Computed values

monoclinic MoF₅ (C2/m) by PBE0 (remark: it relaxed far from the starting structure) → V/N 19.3 Å³/atom; vs observed: volume = 14.65 Å³/atom (diffraction)
cubic Tm₂S₃ (Ia-3) by B3LYP (remark: 4f levels left out) → calculated direct band gap 3.71 eV
orthorhombic RbCu₂VS₄ (Ama2) by LAK → V/N 23.6 Å³/atom; vs observed: volume = 22.71 Å³/atom (293 K, diffraction)
rhombohedral Na₃Sn₂ClF₆ (R-3c) by HSE06, corrected for spin-orbit coupling → ΔEf -2.44 eV/atom
alpha-BeSO₄ by LAK → ΔEf -1.98 eV/atom; vs observed: formation enthalpy = -286 kcal/mol, or -2.067 eV/atom (298 K)
tetragonal Li₂PbGeS₄ (I-42m), based on the r2SCAN crystal structure by DD-RSH-CAM with spin-orbit coupling → calculated band gap 2.50 eV; vs observed: band gap = 2.41 eV (tetragonal)
diopside (CaMgSi2O6) (C2/c) by r2SCANh → orientation-averaged shear modulus G 75.1 GPa, Young's modulus (isotropic average) 186 GPa, isotropic Poisson's ratio 0.237, elastic stiffness c11 218 GPa, elastic stiffness c12 76.6 GPa, elastic stiffness c13 60.2 GPa; vs observed: shear modulus = 67 GPa (pyroxene, 300 K), Young's modulus = 170 GPa (diopside, sintered bioceramic), Poisson's ratio = 0.25 (diopside, isotropic Voigt-Reuss-Hill average from single-crystal elastic constants)
barite (BaSO₄) by DFT-PBEsol → ΔEf -2.35 eV/atom; vs observed: formation enthalpy = -1473.2 kJ/mol (298 K)
orthorhombic Tl₂Cu₂SnS₄ (Ibam) by vdW-DF3-opt2 → calculated band gap 0.14 eV; vs observed: band gap = 1.4 eV (powder)
GaAs by DFT (r2SCAN) → longitudinal sound velocity 5.08 km/s, transverse speed of sound 3.01 km/s, Debye temperature TD 347 K; vs observed: longitudinal speed of sound = 5.2 km/s (293 K), transverse speed of sound = 3.35 km/s (300 K), Debye temperature = 344 K (cubic)
hexagonal Pd2Ge (P-62m) by AM05 → cell length a 6.738 Å, cell length c 3.343 Å; vs observed: a = 6.712, c = 3.408 Å (Fe2P type)
monoclinic NaNiO₂ by optB86b-vdW → spin magnetic moment of Ni 0.70 μB; vs observed: ordered moment = 1 μB (monoclinic Jahn-Teller distorted layered structure, powder, for Ni, neutron diffraction)